Computed values

Task: estimate the GFN1-xTB (tight binding) result for rhombohedral titanium disulfide (space group R3m, No. 160) (remark: doubtful: it relaxed to a cell whose proportions differ from the given one's by over 8%; without LO-TO splitting).
Answer: ω_max(Γ) 356 cm^-1

Q: What does GFN1-xTB (tight binding) give for trigonal Ga2Al4P5As (space group P3m1, No. 156) (remark: without LO-TO splitting)?
A: The ω_max(Γ) is 428 cm^-1.

Q: What does SevenNet-0 (machine-learned potential) give for BaRh3B2 (space group P6/mmm) (-2% biaxial strain in the (0001) plane) (remark: without LO-TO splitting)?
A: The ω_max(Γ) is 446 cm^-1.

Task: estimate the r2SCAN meta-GGA result for InGa2BP4 (space group R3m) (+1% biaxial strain in the (0001) plane) (remark: without LO-TO splitting).
Answer: ω_max(Γ) 725 cm^-1

Task: estimate the HSE06 hybrid DFT result for LiFeHf2O6 (space group R3) (on the lattice of LiFeTi2O6) (remark: without LO-TO splitting).
Answer: ω_max(Γ) 805 cm^-1

Task: estimate the r2SCAN meta-GGA result for hexagonal CuIn (space group P63/mmc, No. 194) ([1-100] axis strained uniaxially by +3%) (remark: doubtful: the k-mesh, or the interpolation on it, may be too coarse; without LO-TO splitting).
Answer: ω_max(Γ) 241 cm^-1

Task: estimate the rVV10 result for monoclinic Y4O4I3Br (space group Cm, No. 8) (remark: without LO-TO splitting).
Answer: ω_max(Γ) 512 cm^-1

Q: What does DFT (PBEsol) give for chalcopyrite ZnGeP2 (space group I-42d) (remark: without LO-TO splitting)?
A: The ω_max(Γ) is 386 cm^-1.
Experimentally, it has a highest zone-centre phonon of 399 cm⁻¹ (optical phonon spectroscopy).